Relaxed structures from a DFT study of Ir on Ga's site in GaP (F-43m)

They can include metastable forms and reference structures, such as a clean host or a free molecule. Learned potentials proposed many of the starting structures, and made any amorphous part.

A periodic cell (Ga26IrP27), relaxed in r2SCAN:
54
Lattice="-8.178 0 8.178 0 8.178 8.178 -8.178 8.178 0" pbc="T T T"
Ga -2.709 0.039 2.711
Ga -2.704 5.396 2.709
Ga -8.166 5.511 2.709
Ga -8.147 10.864 2.736
Ga -5.378 8.146 2.803
P -4.087 4.07 4.092
P -6.792 6.801 4.124
P -9.529 9.537 4.109
Ga -2.798 8.151 5.377
Ga -5.469 0.04 5.466
Ga -5.468 5.397 5.476
Ga -10.905 5.457 5.451
Ga -8.168 8.169 5.467
Ga -10.895 10.912 5.46
P -6.832 4.022 6.832
P -9.533 6.8 6.825
P -4.114 6.804 6.797
P -12.248 9.537 6.826
P -6.815 9.549 6.82
P -9.537 12.282 6.817
Ga -2.74 10.872 8.146
Ir -8.187 0.183 8.17
Ga -8.177 5.421 8.178
Ga -13.651 5.51 8.194
Ga -2.699 5.511 8.162
Ga -10.892 8.17 8.188
Ga -5.462 8.171 8.17
Ga -13.624 10.862 8.206
Ga -8.175 10.921 8.181
P -9.433 15.108 9.449
P -9.522 4.022 9.525
P -6.823 6.803 9.532
P -9.538 9.549 9.539
P -4.106 9.538 9.532
P -12.252 12.286 9.543
P -6.815 12.285 9.544
P -12.234 6.801 9.565
P -14.931 9.377 9.61
Ga -5.453 5.458 10.903
Ga -8.186 8.171 10.892
Ga -10.899 10.914 10.9
Ga -5.458 10.913 10.897
P -9.558 6.803 12.239
P -6.824 9.54 12.248
P -9.545 12.291 12.248
P -12.268 9.571 12.266
P -14.99 12.287 12.284
P -12.267 15.004 12.267
Ga -13.633 10.914 13.635
Ga -8.211 10.873 13.612
Ga -8.19 5.512 13.654
P -9.617 9.42 14.909
P -12.284 12.29 14.99
P -15.087 15.108 15.099

A periodic cell (Ga26IrP27, atomic moments summing to 1.3 μB), relaxed in r2SCAN with forces of up to 0.12 eV/Å left:
54
Lattice="-8.178 0 8.178 0 8.178 8.178 -8.178 8.178 0" pbc="T T T"
Ga -5.455 5.445 0.014
Ga -2.693 0.015 2.695
Ga -5.446 2.722 2.731
Ga -8.165 5.445 2.726
P -4.088 4.087 4.09
P -6.811 6.816 4.085
P -9.531 9.541 4.086
Ga -2.733 2.72 5.446
Ga -5.45 5.458 5.45
Ga -8.173 8.177 5.45
Ga -5.484 0.015 5.482
Ga -8.179 2.739 5.457
Ga -0.015 5.446 5.452
Ga -10.903 5.457 5.452
P -6.816 4.098 6.817
P -9.542 6.82 6.815
P -4.082 6.816 6.811
P -12.272 9.54 6.825
P -6.811 9.539 6.813
P -9.545 12.249 6.81
Ga -10.896 2.737 8.177
Ga -5.458 2.74 8.177
Ga -2.723 5.447 8.162
Ga -8.177 5.463 8.178
Ir -16.351 8.184 8.182
Ga -10.908 8.177 8.183
Ga -5.448 8.177 8.173
Ga -8.178 10.9 8.178
P -9.539 4.098 9.54
P -12.273 6.816 9.545
P -6.812 6.821 9.543
P -15.017 9.517 9.523
P -9.543 9.539 9.544
P -4.083 9.54 9.533
P -6.811 12.249 9.546
P -9.467 14.984 9.474
P -12.266 12.27 9.551
Ga -8.179 2.741 10.9
Ga -10.907 5.458 10.905
Ga -5.453 5.458 10.904
Ga -13.636 8.195 10.901
Ga -8.183 8.177 10.906
Ga -10.907 10.903 10.909
P -9.545 6.816 12.272
P -12.265 9.546 12.269
P -6.823 9.541 12.27
P -14.983 12.27 12.268
P -9.549 12.269 12.268
P -12.266 15.004 12.268
Ga -10.895 8.197 13.637
Ga -13.626 10.903 13.627
P -9.511 9.515 15.018
P -12.265 12.27 14.984
P -15.065 14.983 15.061

A periodic cell (Ga26IrP27, charge +2), relaxed in r2SCAN with forces of up to 0.13 eV/Å left:
54
Lattice="-8.178 0 8.178 0 8.178 8.178 -8.178 8.178 0" pbc="T T T"
Ga -5.424 5.437 0.048
Ga -2.733 2.745 0.059
Ga -5.449 2.741 2.732
Ga -0.052 2.748 2.735
Ga -2.736 5.457 2.737
Ga -5.442 8.155 2.735
Ga -2.754 0.058 2.753
Ga -8.135 5.437 2.752
P -4.088 4.09 4.09
P -6.816 6.823 4.098
P -9.537 9.54 4.103
Ga -5.424 0.058 5.424
Ga -8.129 2.743 5.447
Ga -2.73 2.74 5.447
Ga -0.046 5.44 5.425
Ga -5.444 5.458 5.44
Ga -2.734 8.155 5.444
Ga -10.89 5.457 5.466
Ga -8.177 8.181 5.464
Ga -5.459 10.894 5.461
P -6.816 4.109 6.814
P -9.538 6.818 6.818
P -4.102 6.824 6.813
P -12.25 9.539 6.817
P -6.817 9.54 6.818
P -9.537 12.259 6.818
Ga -5.441 2.75 8.118
Ga -2.755 5.439 8.127
Ga -8.177 5.47 8.178
Ga -10.891 8.181 8.179
Ga -5.465 8.181 8.178
Ga -8.179 10.898 8.177
Ir -8.171 16.299 8.184
P -9.539 4.111 9.542
P -12.254 6.823 9.542
P -6.817 6.818 9.54
P -15.055 9.496 9.473
P -9.537 9.541 9.539
P -4.104 9.54 9.54
P -6.818 12.258 9.537
P -9.525 15.022 9.521
P -12.27 12.256 9.557
Ga -5.465 5.459 10.891
Ga -8.178 8.182 10.892
Ga -10.895 10.893 10.897
P -9.54 6.824 12.257
P -6.817 9.541 12.256
P -12.266 9.559 12.268
P -14.977 12.256 12.264
P -9.555 12.255 12.273
P -12.265 14.968 12.268
P -12.259 12.254 14.98
P -15.008 15.022 15.012
P -9.471 9.485 15.068

A periodic cell (Ga26IrP27, charge -2), relaxed in r2SCAN with forces of up to 0.12 eV/Å left:
54
Lattice="-8.178 0 8.178 0 8.178 8.178 -8.178 8.178 0" pbc="T T T"
P -4.09 4.07 4.089
P -6.812 6.8 4.076
P -9.516 9.549 4.071
Ga -8.169 8.172 5.436
Ga -10.918 10.87 5.449
Ga -5.452 5.453 5.458
Ga -8.161 13.63 5.482
P -6.818 4.085 6.82
P -9.546 6.822 6.814
P -4.06 6.803 6.81
P -12.298 9.538 6.84
P -6.801 9.537 6.805
P -9.551 12.234 6.802
Ir -8.174 0.096 8.181
Ga -8.178 5.457 8.178
Ga -10.928 8.17 8.191
Ga -5.429 8.17 8.165
Ga -13.661 10.91 8.241
Ga -8.178 10.896 8.177
Ga -10.853 13.638 8.201
Ga -5.503 13.636 8.151
P -9.381 14.998 9.41
P -9.535 4.086 9.539
P -12.297 6.802 9.545
P -6.808 6.821 9.543
P -4.059 9.538 9.519
P -15.004 9.51 9.552
P -9.554 9.537 9.551
P -6.807 12.237 9.552
P -12.259 12.287 9.551
Ga -10.812 16.337 10.826
Ga -10.907 5.453 10.897
Ga -13.656 8.221 10.892
Ga -8.187 8.174 10.918
Ga -16.294 10.92 10.885
Ga -10.925 10.908 10.926
Ga -5.442 10.872 10.904
Ga -13.612 13.642 10.917
Ga -8.199 13.63 10.873
P -9.544 6.801 12.278
P -12.265 9.524 12.269
P -6.838 9.548 12.286
P -14.975 12.29 12.274
P -9.555 12.284 12.263
P -12.264 15.044 12.269
Ga -10.875 8.225 13.643
Ga -13.607 10.909 13.61
Ga -10.919 13.637 13.618
Ga -8.24 10.915 13.653
Ga -13.721 16.336 13.707
P -9.524 9.507 14.991
P -12.27 12.283 14.986
P -15.151 14.997 15.125
Ga -10.87 10.907 16.295

A periodic cell (Ga26IrP27, charge -2, atomic moments summing to 1.3 μB), relaxed in r2SCAN with forces of up to 0.13 eV/Å left:
54
Lattice="-8.178 0 8.178 0 8.178 8.178 -8.178 8.178 0" pbc="T T T"
P -4.087 4.077 4.091
P -6.803 6.804 4.094
P -9.542 9.532 4.094
Ga -8.172 8.171 5.448
Ga -5.469 5.426 5.471
Ga -10.891 10.908 5.463
P -6.822 4.031 6.824
P -9.536 6.803 6.821
P -4.091 6.804 6.807
P -12.263 9.535 6.814
P -6.812 9.543 6.817
P -9.537 12.293 6.819
Ir -8.186 0.163 8.172
Ga -8.178 5.416 8.177
Ga -10.91 8.171 8.183
Ga -5.445 8.172 8.174
Ga -13.634 10.856 8.233
Ga -8.175 10.925 8.18
Ga -10.862 13.69 8.22
P -9.532 4.032 9.533
P -6.82 6.803 9.535
P -9.541 9.543 9.541
P -4.088 9.535 9.543
P -12.258 12.28 9.54
P -6.814 12.295 9.541
P -9.446 15.089 9.464
P -12.261 6.803 9.554
P -14.965 9.458 9.576
Ga -10.884 5.426 10.888
Ga -13.611 8.197 10.923
Ga -8.182 8.173 10.908
Ga -16.304 10.858 10.903
Ga -10.912 10.913 10.914
Ga -5.462 10.907 10.893
Ga -13.624 13.625 10.909
Ga -8.218 13.685 10.872
Ga -10.873 16.327 10.874
P -9.549 6.806 12.264
P -12.267 9.545 12.266
P -6.813 9.534 12.266
P -14.991 12.28 12.275
P -9.541 12.28 12.259
P -12.267 14.995 12.268
Ga -10.924 8.197 13.61
Ga -13.62 10.913 13.621
Ga -8.232 10.862 13.629
Ga -10.911 13.621 13.625
Ga -16.315 13.688 13.667
Ga -13.661 16.329 13.661
P -9.579 9.479 14.948
P -12.277 12.28 14.994
P -15.077 15.091 15.082
Ga -10.902 10.862 16.299
Ga -13.667 13.689 16.315

A periodic cell (Ga26IrP27, charge -4), relaxed in r2SCAN with forces of up to 0.10 eV/Å left:
54
Lattice="-8.178 0 8.178 0 8.178 8.178 -8.178 8.178 0" pbc="T T T"
P -4.087 4.096 4.089
P -6.818 6.816 4.065
P -9.545 9.538 4.079
Ga -8.175 8.174 5.436
Ga -5.467 5.468 5.467
Ga -10.889 10.913 5.468
P -6.812 4.051 6.814
P -9.542 6.8 6.814
P -4.062 6.816 6.82
P -12.282 9.542 6.812
P -6.809 9.549 6.81
P -9.537 12.309 6.82
Ir -8.18 0.021 8.182
Ga -8.179 5.414 8.175
Ga -10.921 8.176 8.178
Ga -5.435 8.176 8.177
Ga -8.176 10.937 8.178
Ga -13.669 10.851 8.267
Ga -10.856 13.682 8.266
P -9.541 4.05 9.542
P -12.291 6.817 9.537
P -6.818 6.802 9.538
P -15.054 9.461 9.488
P -9.545 9.55 9.545
P -4.072 9.54 9.544
P -12.277 12.271 9.54
P -6.817 12.31 9.538
P -9.477 15.077 9.488
Ga -10.887 5.468 10.887
Ga -8.18 8.177 10.919
Ga -13.672 8.268 10.861
Ga -16.273 10.848 10.87
Ga -10.929 10.923 10.932
Ga -5.466 10.913 10.887
Ga -13.625 13.607 10.912
Ga -8.263 13.684 10.857
Ga -10.877 16.289 10.88
P -9.535 6.817 12.291
P -12.265 9.528 12.268
P -6.809 9.539 12.28
P -14.995 12.271 12.258
P -9.533 12.267 12.275
P -12.271 14.965 12.265
Ga -13.602 10.922 13.602
Ga -10.913 13.6 13.617
Ga -10.857 8.272 13.675
Ga -8.264 10.847 13.666
Ga -16.27 13.683 13.678
Ga -13.658 16.289 13.657
P -12.258 12.268 14.997
P -9.472 9.46 15.055
P -15.055 15.08 15.058
Ga -10.862 10.848 16.265
Ga -13.678 13.683 16.269

A periodic cell (Ga26IrP27, charge -3, atomic moments summing to 0.6 μB), relaxed in r2SCAN with forces of up to 0.13 eV/Å left:
54
Lattice="-8.178 0 8.178 0 8.178 8.178 -8.178 8.178 0" pbc="T T T"
P -4.084 4.078 4.085
P -6.813 6.804 4.066
P -9.529 9.541 4.073
Ga -8.168 8.172 5.432
Ga -5.455 5.457 5.456
Ga -10.899 10.891 5.458
P -6.812 4.069 6.815
P -9.54 6.81 6.811
P -4.058 6.803 6.813
P -12.288 9.535 6.82
P -6.799 9.539 6.804
P -9.537 12.265 6.813
Ir -8.166 0.083 8.171
Ga -8.175 5.437 8.176
Ga -10.922 8.171 8.18
Ga -5.426 8.172 8.167
Ga -13.657 10.881 8.248
Ga -8.176 10.904 8.176
Ga -10.847 13.656 8.233
P -9.419 15.038 9.438
P -9.535 4.067 9.538
P -12.289 6.804 9.535
P -6.807 6.813 9.538
P -15.013 9.494 9.526
P -9.551 9.538 9.549
P -4.061 9.537 9.531
P -12.263 12.278 9.544
P -6.81 12.265 9.537
Ga -10.833 16.304 10.844
Ga -10.893 5.459 10.89
Ga -13.657 8.235 10.876
Ga -8.18 8.173 10.917
Ga -16.281 10.883 10.877
Ga -10.925 10.915 10.928
Ga -5.453 10.889 10.893
Ga -13.616 13.621 10.913
Ga -8.226 13.65 10.855
P -9.532 6.803 12.284
P -12.263 9.525 12.265
P -6.818 9.537 12.282
P -14.983 12.276 12.264
P -9.54 12.275 12.265
P -12.262 15.007 12.263
Ga -13.6 10.914 13.604
Ga -10.913 13.616 13.615
Ga -10.868 8.238 13.651
Ga -8.245 10.881 13.655
Ga -16.3 13.649 13.67
Ga -13.692 16.298 13.685
P -9.507 9.49 15.008
P -12.259 12.271 14.989
P -15.096 15.025 15.091
Ga -10.864 10.876 16.277
Ga -13.674 13.65 16.296

A periodic cell (Ga26IrP27, charge -1, atomic moments summing to 0.6 μB), relaxed in r2SCAN with forces of up to 0.12 eV/Å left:
54
Lattice="-8.178 0 8.178 0 8.178 8.178 -8.178 8.178 0" pbc="T T T"
Ga -8.177 5.48 2.697
Ga -10.849 8.18 2.676
P -4.084 4.073 4.088
P -6.796 6.798 4.096
P -9.521 9.536 4.086
Ga -8.164 8.168 5.447
Ga -10.9 10.893 5.449
Ga -5.498 0.006 5.498
Ga -5.457 5.426 5.468
P -6.819 4.047 6.822
P -9.534 6.808 6.817
P -4.084 6.803 6.804
P -12.264 9.537 6.827
P -6.804 9.539 6.809
P -9.537 12.254 6.806
Ir -8.182 0.148 8.165
Ga -8.171 5.434 8.173
Ga -10.904 8.169 8.185
Ga -5.442 8.17 8.168
Ga -13.634 10.879 8.219
Ga -8.172 10.904 8.177
Ga -10.858 13.663 8.176
P -9.402 15.05 9.427
P -9.522 4.05 9.529
P -6.811 6.808 9.536
P -9.54 9.539 9.543
P -4.075 9.537 9.522
P -12.247 12.284 9.54
P -6.806 12.256 9.546
P -12.258 6.801 9.552
P -14.955 9.445 9.582
Ga -10.886 5.424 10.887
Ga -13.596 8.18 10.937
Ga -8.18 8.171 10.903
Ga -16.306 10.882 10.897
Ga -10.906 10.909 10.909
Ga -5.443 10.892 10.898
Ga -13.618 13.632 10.906
P -9.541 12.285 12.25
P -9.545 6.801 12.257
P -12.263 9.549 12.265
P -6.822 9.539 12.264
P -14.982 12.283 12.276
P -12.263 15.014 12.267
Ga -10.929 8.181 13.592
Ga -13.618 10.91 13.621
Ga -8.218 10.889 13.623
Ga -10.904 13.63 13.622
Ga -16.347 13.659 13.656
P -9.581 9.475 14.931
P -12.276 12.287 14.986
P -15.109 15.048 15.112
Ga -10.891 10.889 16.304
Ga -13.659 13.66 16.351

A periodic cell (Ga26IrP27, charge -1, atomic moments summing to 1.9 μB), relaxed in r2SCAN:
54
Lattice="-8.178 0 8.178 0 8.178 8.178 -8.178 8.178 0" pbc="T T T"
Ga -5.449 2.73 2.721
P -4.083 4.092 4.086
P -6.81 6.815 4.08
P -9.537 9.54 4.083
Ga -2.719 2.73 5.45
Ga -5.45 5.458 5.45
Ga -8.173 8.178 5.444
P -6.81 4.085 6.812
P -9.536 6.812 6.812
P -4.078 6.815 6.812
P -12.262 9.54 6.811
P -6.809 9.54 6.812
P -9.536 12.273 6.812
Ga -8.174 5.448 8.176
Ga -10.904 8.178 8.176
Ga -5.442 8.178 8.175
Ga -13.64 10.89 8.188
Ga -8.173 10.912 8.175
Ga -10.89 13.642 8.191
Ir -8.169 16.335 8.175
P -9.536 4.084 9.54
P -12.268 6.815 9.538
P -6.808 6.812 9.54
P -15.019 9.504 9.504
P -9.535 9.54 9.538
P -4.081 9.54 9.54
P -12.266 12.26 9.539
P -6.809 12.273 9.539
P -9.511 15.011 9.516
Ga -10.897 5.459 10.899
Ga -13.639 8.204 10.886
Ga -8.174 8.177 10.906
Ga -16.334 10.888 10.884
Ga -10.904 10.906 10.907
Ga -13.624 13.623 10.902
Ga -8.191 13.641 10.892
Ga -10.889 16.344 10.891
P -9.535 6.814 12.272
P -12.26 9.541 12.265
P -6.807 9.54 12.266
P -14.986 12.26 12.259
P -9.536 12.259 12.27
P -12.261 14.986 12.264
Ga -10.882 8.205 13.644
Ga -13.618 10.905 13.621
Ga -8.19 10.888 13.643
Ga -16.334 13.641 13.637
Ga -10.9 13.622 13.625
Ga -13.633 16.347 13.635
P -9.498 9.503 15.026
P -12.256 12.259 14.99
P -15.008 15.011 15.012
Ga -10.882 10.887 16.336
Ga -13.635 13.641 16.337

A periodic cell (Ga26IrP27, charge +1, atomic moments summing to 0.6 μB), relaxed in r2SCAN with forces of up to 0.12 eV/Å left:
54
Lattice="-8.178 0 8.178 0 8.178 8.178 -8.178 8.178 0" pbc="T T T"
Ga -2.736 2.725 0.013
Ga -5.444 5.467 0.031
Ga -2.733 0.046 2.733
Ga -5.452 2.737 2.726
Ga -0.018 2.723 2.735
Ga -2.724 5.438 2.725
Ga -8.151 5.464 2.737
Ga -5.415 8.155 2.764
P -4.087 4.082 4.091
P -6.807 6.815 4.107
P -9.535 9.539 4.105
Ga -5.447 0.047 5.444
Ga -8.167 2.726 5.441
Ga -0.03 5.469 5.446
Ga -2.76 8.159 5.416
Ga -2.725 2.737 5.453
Ga -5.453 5.438 5.454
Ga -10.897 5.457 5.459
Ga -8.174 8.177 5.464
Ga -5.455 10.901 5.457
P -6.821 4.075 6.82
P -9.535 6.811 6.821
P -4.105 6.817 6.808
P -12.251 9.538 6.819
P -6.816 9.544 6.819
P -9.538 12.269 6.817
Ga -2.729 5.47 8.145
Ir -8.178 0.038 8.178
Ga -5.445 2.721 8.156
Ga -8.178 5.45 8.178
Ga -10.892 8.177 8.182
Ga -5.462 8.178 8.175
Ga -8.177 10.909 8.179
P -9.534 4.074 9.535
P -12.248 6.816 9.55
P -6.819 6.812 9.536
P -14.991 9.444 9.546
P -9.537 9.544 9.539
P -4.101 9.54 9.536
P -12.263 12.268 9.55
P -6.815 12.27 9.542
P -9.483 15.047 9.498
Ga -5.459 5.458 10.896
Ga -8.18 8.178 10.893
Ga -10.899 10.901 10.9
P -9.546 6.817 12.251
P -6.821 9.541 12.254
P -12.267 9.56 12.267
P -14.982 12.269 12.272
P -9.552 12.271 12.262
P -12.267 14.984 12.268
P -9.544 9.462 14.986
P -12.271 12.271 14.983
P -15.038 15.047 15.05

A periodic cell (Ga63IrP64), relaxed in r2SCAN:
128
Lattice="-10.904 0 10.904 0 10.904 10.904 -10.904 10.904 0" pbc="T T T"
Ga -5.459 5.459 -0.001
Ga -2.699 0.025 2.701
Ga -5.452 2.728 2.723
Ga -2.708 5.416 2.711
Ga -8.181 5.462 2.723
Ga -10.891 8.24 2.703
Ga -5.436 8.16 2.728
Ga -10.874 13.587 2.724
Ga -8.088 10.894 2.818
P -4.086 4.082 4.089
P -6.811 6.809 4.093
P -9.518 9.539 4.115
P -12.258 12.265 4.099
Ga -10.906 5.46 5.445
Ga -13.625 8.185 5.449
Ga -2.725 8.162 5.439
Ga -5.452 0.011 5.452
Ga -8.181 2.729 5.451
Ga -5.45 5.448 5.454
Ga 0.001 5.459 5.459
Ga -8.176 8.159 5.47
Ga -10.896 10.901 5.461
Ga -5.453 10.899 5.451
Ga -13.626 13.632 5.454
Ga -8.174 13.642 5.468
P -6.815 4.082 6.818
P -9.541 6.796 6.83
P -4.088 6.811 6.816
P -12.265 9.54 6.822
P -6.815 9.535 6.818
P -14.992 12.269 6.817
P -9.539 12.272 6.822
P -12.266 14.998 6.818
Ga -2.815 10.898 8.087
Ga -8.204 0.025 8.203
Ga -8.193 5.416 8.196
Ga -13.633 5.457 8.175
Ga -2.721 5.461 8.183
Ga -16.36 8.185 8.183
Ga -10.904 8.172 8.182
Ga -5.464 8.163 8.18
Ga -13.628 10.907 8.18
Ga -8.178 10.902 8.179
Ga -16.354 13.632 8.182
Ga -10.903 13.638 8.182
Ga -5.466 13.642 8.174
P -12.263 6.804 9.545
P -6.827 6.798 9.544
P -14.987 9.54 9.544
P -9.541 9.537 9.542
P -4.107 9.543 9.523
P -12.265 12.27 9.544
P -6.82 12.271 9.54
P -14.99 14.998 9.542
P -9.544 15.004 9.547
P -12.266 17.741 9.541
P -9.556 4.036 9.557
P -17.71 12.265 9.55
Ir -10.911 0.193 10.898
Ga -10.903 5.431 10.905
Ga -5.445 5.458 10.905
Ga -19.11 8.241 10.917
Ga -13.627 8.172 10.904
Ga -8.181 8.173 10.905
Ga -2.692 8.243 10.893
Ga -16.349 10.901 10.912
Ga -10.903 10.904 10.905
Ga -5.458 10.902 10.898
Ga -19.089 13.584 10.934
Ga -13.627 13.637 10.905
Ga -8.179 13.637 10.904
Ga -2.725 13.593 10.873
Ga -10.903 16.378 10.905
P -12.152 20.565 12.167
P -12.25 4.036 12.252
P -14.979 6.796 12.267
P -9.544 6.805 12.264
P -17.696 9.54 12.289
P -12.266 9.537 12.267
P -6.819 9.54 12.266
P -20.379 12.117 12.34
P -14.986 12.271 12.268
P -9.542 12.271 12.266
P -4.095 12.266 12.258
P -17.721 14.989 12.275
P -12.262 15.004 12.264
P -6.816 14.998 12.268
P -9.539 17.741 12.27
P -14.973 17.751 12.255
Ga -10.903 8.173 13.627
Ga -5.447 8.184 13.626
Ga -13.629 10.902 13.63
Ga -8.179 10.907 13.629
Ga -16.341 13.641 13.633
Ga -10.904 13.637 13.628
Ga -19.079 16.36 13.633
Ga -13.618 16.381 13.62
P -12.264 6.798 14.98
P -14.99 9.535 14.993
P -9.542 9.54 14.988
P -17.677 12.296 15.034
P -12.268 12.271 14.988
P -6.815 12.269 14.992
P -20.436 14.991 14.994
P -14.984 15.022 14.984
P -9.54 14.998 14.992
P -17.718 17.73 14.994
P -12.256 17.75 14.976
P -14.977 20.453 14.978
Ga -10.91 10.902 16.349
Ga -13.634 13.642 16.341
Ga -8.182 8.184 16.36
Ga -16.356 16.368 16.356
P -12.285 9.542 17.699
P -15.035 12.296 17.676
P -9.549 12.267 17.711
P -17.728 15.022 17.729
P -12.277 14.995 17.715
P -14.994 17.731 17.719
P -20.455 17.75 17.738
P -17.734 20.453 17.735
Ga -10.914 8.242 19.111
Ga -10.935 13.595 19.079
Ga -19.093 16.381 19.094
P -12.342 12.145 20.363
P -14.995 14.994 20.436
P -17.737 17.75 20.457
P -20.549 20.566 20.556

A periodic cell (Ga63IrP64, charge +2), relaxed in r2SCAN:
128
Lattice="-10.904 0 10.904 0 10.904 10.904 -10.904 10.904 0" pbc="T T T"
Ga -2.736 2.74 0.045
Ga -5.448 5.449 0.008
Ga -8.161 8.165 0.033
Ga -2.749 0.045 2.747
Ga -5.462 2.737 2.733
Ga -0.042 2.742 2.735
Ga -8.173 5.448 2.732
Ga -2.737 5.464 2.737
Ga -10.874 8.166 2.741
Ga -5.447 8.175 2.734
Ga -8.172 10.879 2.731
P -4.09 4.089 4.09
P -6.816 6.815 4.088
P -9.542 9.543 4.093
P -12.265 12.266 4.1
Ga -8.173 2.737 5.444
Ga -0.009 5.45 5.448
Ga -2.735 8.174 5.447
Ga -5.452 0.016 5.452
Ga -2.732 2.736 5.459
Ga -10.897 5.449 5.457
Ga -5.453 5.455 5.451
Ga -13.626 8.179 5.459
Ga -8.17 8.175 5.456
Ga -10.903 10.902 5.462
Ga -5.451 10.906 5.453
Ga -8.181 13.626 5.457
P -6.814 4.089 6.814
P -9.543 6.817 6.812
P -4.089 6.814 6.815
P -12.267 9.54 6.816
P -6.814 9.544 6.812
P -14.991 12.265 6.816
P -9.541 12.265 6.816
P -12.264 14.994 6.815
Ga -8.156 0.045 8.155
Ga -10.864 2.739 8.17
Ga -5.443 2.737 8.17
Ga -2.732 5.448 8.171
Ga -13.628 5.456 8.181
Ga -8.169 5.464 8.166
Ga -16.348 8.18 8.182
Ga -10.903 8.179 8.179
Ga -5.459 8.174 8.168
Ga -0.034 8.165 8.16
Ga -13.628 10.905 8.18
Ga -8.179 10.902 8.178
Ga -2.731 10.877 8.173
Ga -10.905 13.628 8.179
Ga -5.457 13.627 8.18
Ga -8.183 16.348 8.183
P -9.541 4.104 9.539
P -12.268 6.816 9.54
P -6.814 6.816 9.542
P -14.99 9.54 9.541
P -9.54 9.54 9.54
P -4.097 9.543 9.54
P -17.706 12.266 9.541
P -12.266 12.266 9.541
P -6.817 12.266 9.54
P -14.992 14.994 9.543
P -9.543 14.99 9.543
P -12.265 17.712 9.542
Ga -8.167 2.743 10.857
Ga -10.904 5.466 10.904
Ga -5.456 5.45 10.893
Ga -13.628 8.179 10.905
Ga -8.18 8.18 10.902
Ga -2.746 8.165 10.867
Ga -16.345 10.902 10.905
Ga -10.904 10.903 10.904
Ga -5.464 10.903 10.903
Ga -13.629 13.628 10.902
Ga -8.18 13.628 10.905
Ga -10.904 16.349 10.904
Ir -10.9 21.773 10.907
P -20.509 12.22 12.199
P -12.239 20.491 12.232
P -12.268 4.104 12.268
P -14.995 6.816 12.265
P -9.54 6.816 12.267
P -17.713 9.543 12.267
P -12.268 9.541 12.268
P -6.818 9.54 12.267
P -14.991 12.266 12.267
P -9.542 12.266 12.267
P -4.103 12.267 12.266
P -17.728 14.982 12.273
P -12.265 14.99 12.265
P -6.816 14.995 12.264
P -14.991 17.719 12.274
P -9.543 17.713 12.265
Ga -8.181 5.457 13.627
Ga -10.906 8.18 13.628
Ga -5.46 8.18 13.626
Ga -13.63 10.902 13.629
Ga -8.18 10.905 13.628
Ga -16.351 13.626 13.627
Ga -10.903 13.628 13.629
Ga -13.625 16.348 13.625
P -12.266 6.817 14.994
P -14.995 9.544 14.995
P -9.542 9.54 14.99
P -17.728 12.274 14.983
P -12.267 12.266 14.992
P -6.817 12.266 14.992
P -20.438 14.982 14.984
P -14.994 14.993 14.993
P -9.544 14.994 14.992
P -17.719 17.717 14.993
P -12.274 17.719 14.99
P -14.992 20.435 14.991
Ga -8.182 8.18 16.348
Ga -10.905 10.903 16.345
Ga -13.628 13.627 16.351
Ga -16.356 16.356 16.355
P -12.267 9.543 17.713
P -14.982 12.275 17.73
P -9.543 12.267 17.707
P -17.718 14.993 17.718
P -12.274 14.98 17.729
P -20.438 17.719 17.721
P -14.993 17.717 17.719
P -17.72 20.435 17.72
P -14.983 14.981 20.438
P -17.721 17.719 20.437
P -12.2 12.212 20.516
P -20.476 20.491 20.475
